Simulation summary

Within revTPSS, cubic CoCd2TeO6 (space group Fm-3m) is found to have a theoretical band gap Eg of 0.00 eV.

orthorhombic SnSi2CGe2 (space group Imm2) (+3.6% biaxial strain in the (100) plane, other dimensions held) was studied in MACE-MPA-0 (machine-learned potential), where its elastic strain energy equals 24.43 meV/atom and its average in-plane normal stress (+ tensile, − compressive) equals 5.044 GPa.

orthorhombic Ta3Mo5 (space group Pmmm) (-3% biaxial strain in the (010) plane) was studied in DFT-r2SCAN, where its maximum first-shell Ta–neighbour separation r_max equals 3.250 Å and its strain perpendicular to the (010) plane equals 3.150 %.

Sn2GeSi (space group Pmm2) (-1% biaxial strain in the (001) plane) was studied in DFT-PBE (remark: without LO-TO splitting), where its highest optical phonon frequency at Γ equals 334 1/cm.

trigonal ordered CdSe0.5Te0.5 (space group P3m1) was studied in SevenNet-0 (machine-learned potential), where its cell volume per atom equals 33.1 Å³ per atom.

Within MACE-MPA-0 (machine-learned potential), rhombohedral Sc2BiAlO6 (space group R3) is found to have a softest optical mode frequency at q = 0 (negative if unstable) of 125.9 1/cm.

Within DFT-PBEsol, hexagonal WN (tungsten mononitride) (space group P6_3/mmc) (-3% biaxial strain in the (0001) plane) is found to have a strain perpendicular to the (0001) plane of 1.785 %.

rhombohedral ordered Sn0.2Si0.8C (space group R3m) (+1.5% biaxial strain in the (10-10) plane) was studied in GFN1-xTB (tight binding), where its cell volume per atom equals 11.9 Å³ per atom.

trigonal LaBiAl2O6 (space group P-3m1) was studied in PBE0@PBE, where its theoretical min. direct gap equals 4.466 eV.

trigonal In2AlSbAs2 (space group P3m1) (+1.6% biaxial strain in the (0001) plane) was studied in revPBE, where its elastic strain energy equals 4.599 meV/atom and its average in-plane normal stress (+ tensile, − compressive) equals 1.447 GPa.

cubic LiIn (space group Pm-3m) was studied in PET-OMat-S (machine-learned potential), where its cell volume per atom equals 19.8 Å³ per atom. When LiIn (Fd-3m) is measured, the volume is 19.53 Å³/atom (diffraction).

wurtzite SiGe (space group P63mc) (+2.4% uniaxial strain along [11-20]) was studied in Tersoff (force field) (remark: without LO-TO splitting), where its highest optical phonon frequency at Γ equals 443 1/cm. In experiments on Si0.5Ge0.5 (diamond-type random alloy, Fd-3m), the highest zone-centre phonon is 490 cm⁻¹ (film, 300 K, Raman scattering).

Within DFT-r2SCAN, L12 Ni3Ge (space group Pm-3m) is found to have a cell volume per atom of 11.1 Å³ per atom.

Within rev-vdW-DF2, rhombohedral Hf2Ti2CN3 (space group R-3m) is found to have a theoretical band gap Eg of 0.00 eV.

Within RPBE, TiCo2Al (space group P4/mmm) (-4.5% uniaxial strain along [001]) is found to have an average DOS within approximately ±0.2 eV of the Fermi level of 0.417 states/eV per atom, an average vF of 3.313 10⁵ m/s, a spin polarization near the Fermi level of 51.47 % and a highest spin moment of any atom of 0.568 Bohr magnetons. As measured, unstrained TiCo2Al (Fm-3m) has an ordered moment of 0.35 μB (for Co).

rhombohedral GeSb2Se4 (space group R-3m) was studied in rev-vdW-DF2, where its relative total energy (I-4m2 phase taken as zero) equals 109.8 meV/atom.

Within DFT-PBE, cubic TiRu (space group Pm-3m) (on the lattice of ScRu) is found to have an average nearest-neighbor distance ⟨dNN⟩ of 2.780 Å and a ⟨dNN⟩ (Ti site, 8-fold coordination) of 2.780 Å.

γ-trisilicon tetranitride (space group Fd-3m) was studied in PBE+D4 (remark: doubtful: it includes the strain energy of another functional's geometry), where its relative total energy (P31c phase taken as zero) equals 50.71 meV/atom.

rhombohedral NaBiS2 (sodium bismuth disulfide) (space group R-3m) was studied in DFT-PBEsol, where its ε(0) equals 38.8.

Within vdW-DF-C09, cubic Ta3Sn (space group Pm-3n) is found to have a formation enthalpy of -0.03 eV/atom.

rhombohedral Ga4NPAs2 (space group R3m) was studied in DFT (LDA), where its average DOS within approximately ±0.2 eV of the Fermi level equals 0.071 states/eV per atom.

Within vdW-DF-cx, Li2ZrWO6 (space group R3) (-0.5% biaxial strain in the (0001) plane) is found to have a theoretical band gap Eg of 3.13 eV.

Within AM05, monoclinic ordered Cd0.5Hg0.5S (space group Cm) (+0.5% uniaxial strain along [100]) is found to have a cell volume per atom of 25.5 Å³ per atom.

Within DFT-r2SCAN, GaAl3O6 (space group R3) is found to have a theoretical min. direct gap of 5.727 eV. Experiment gives GaAl3O6 (alloy, R-3c) a band gap of 7.88 eV (film, XPS energy-loss onset).